DFT results

When scandium orthoniobate in P-4m2, #115 is calculated with PBEsol, the calculated energy band gap is 1.82 eV. Measurements on ScNbO4 (monoclinic wolframite-type, P2/c) find a band gap of 4.8 eV (powder, UV-vis diffuse reflectance).
When Ti3Mo3Al4 in Amm2, #38 (under +1.12% shear between [001] and [100]) is calculated with MACE-MPA-0 (machine-learned potential), the strain-induced change in total energy is 0.572 meV atom⁻¹ and the shearing stress is 1.030 GPa.
We ran optB88-vdW on YSc2InN4 in I-4m2, #119 (+0.75% biaxial strain parallel to (001)) and found that its volume is 12.9 Å^3/atom.
When a 2D slab of CrPSe4 (in-plane strain: +1.5%, biaxial) is calculated with HSE06, the electron affinity χ is 4.88 eV.